Computed values

| crystal | symmetry | system | functional | result | expt. |
|---|---|---|---|---|---|
| TiMo2Si2C5 | R3m | - | GGA-PBE | a-axis lattice constant 3.178 Å; lattice constant c 40.89 Å; volumetric mass density 4.960 g cm⁻³; mean nearest-neighbour distance 1.946 Å | - |
| cubic CuGaAl | F-43m, No. 216 | - | GGA-PBEsol | a-axis lattice constant 5.729 Å; volumetric mass density 5.660 g cm⁻³; mean nearest-neighbour distance 2.481 Å | - |
| orthorhombic ordered AlP0.2As0.6Sb0.2 | Imm2, No. 44 | - | GGA-PBE | a-axis lattice constant 4.093 Å; length of lattice vector b 4.094 Å; lattice constant c 28.89 Å; volumetric mass density 3.516 g cm⁻³; mean nearest-neighbour distance 2.486 Å; smallest first-neighbour distance of phosphorus 2.430 Å | - |
| orthorhombic Lu2Fe8Si | Amm2, No. 38 | - | GGA-PBE | a-axis lattice constant 3.916 Å; length of lattice vector b 16.06 Å; lattice constant c 5.009 Å | - |
| monoclinic InCuO | P2/c, No. 13 | ε_[100] = +3%, uniaxial | GGA-PBEsol | a-axis lattice constant 4.873 Å; length of lattice vector b 6.576 Å; lattice constant c 6.560 Å; volumetric mass density 6.342 g cm⁻³; mean nearest-neighbour distance 1.979 Å; smallest first-neighbour distance of copper 1.805 Å | - |
| orthorhombic ZrTa2Si6 | C222, No. 21 | under biaxial strain of -0.8% in the (010) plane | r²SCAN | a-axis lattice constant 4.830 Å; length of lattice vector b 8.385 Å; lattice constant c 6.608 Å; volumetric mass density 7.715 g cm⁻³; mean nearest-neighbour distance 2.575 Å; smallest first-neighbour distance of zirconium 2.652 Å | - |
| rhombohedral ordered Hf0.4Zr0.6O2 | R-3m, No. 166 | at 2 GPa | GGA-PBE | a-axis lattice constant 3.596 Å; lattice constant c 44.05 Å; volumetric mass density 7.983 g cm⁻³; mean nearest-neighbour distance 2.194 Å; smallest first-neighbour distance of oxygen 2.182 Å; d_max from O to its first coordination shell 2.222 Å | - |
| monoclinic Pt3PdSi4 | Pm, No. 6 | - | GGA-PBEsol | a-axis lattice constant 5.558 Å; length of lattice vector b 3.578 Å; lattice constant c 5.955 Å; volumetric mass density 11.27 g cm⁻³; mean nearest-neighbour distance 2.422 Å; lattice parameter β (conventional cell) 90.11 degrees | - |
| tetragonal Ba3RuCrO7 | I4mm, No. 107 | - | PBE+U | a-axis lattice constant 4.016 Å; lattice constant c 21.64 Å | - |
| Cs6OCl4 | R-3c | - | GGA-PBE | a-axis lattice constant 13.58 Å; lattice constant c 16.95 Å; volumetric mass density 3.517 g cm⁻³; mean nearest-neighbour distance 3.135 Å | a = 13.247, c = 16.58 Å (diffraction) |
| monoclinic HfSnS2Se2 | Pm, No. 6 | ε_[001] = -1%, uniaxial | PBE+D3(BJ) | a-axis lattice constant 6.003 Å; length of lattice vector b 3.675 Å; lattice constant c 6.476 Å; volumetric mass density 6.036 g cm⁻³; mean nearest-neighbour distance 2.578 Å; smallest first-neighbour distance of hafnium 2.499 Å | - |
| CsCl-type TaMo | - | under biaxial strain of +1.5% in the (111) plane | GGA-PBE | a-axis lattice constant 3.246 Å; volumetric mass density 13.46 g cm⁻³; mean nearest-neighbour distance 2.754 Å; smallest first-neighbour distance of tantalum 2.754 Å; d_max from Ta to its first coordination shell 2.830 Å; strain along the (111) plane normal -1.555 % | - |